| Compound | Symmetry | Case | Method | Remark | Result | observed |
|---|---|---|---|---|---|---|
| Al₂Zn₉Y₃ | C2/m | lead on the aluminum site, 1-in-4 replacement | r²SCAN | - | energy of substitution 0.74 eV | - |
| MoTe2 | P-6m2 | sheet, 1 layer | rVV10 | - | conduction band minimum below the vacuum level 3.98 eV | MoTe2 (P63/mmc): electron affinity 4.14 eV (film, 5.6 nm, UPS valence edge combined with the Tauc gap) |
| HfTiNi2Si2 | R3m | (11-20) surface, 4.0 Å film | GAM | - | E_vac − E_VBM 3.99 eV | - |
| PtTe | R3̄m | phosphorus on the tellurium site, 1-in-26 replacement | r²SCAN | doubtful: it includes the strain energy of another functional's geometry | energy of substitution 0.20 eV | - |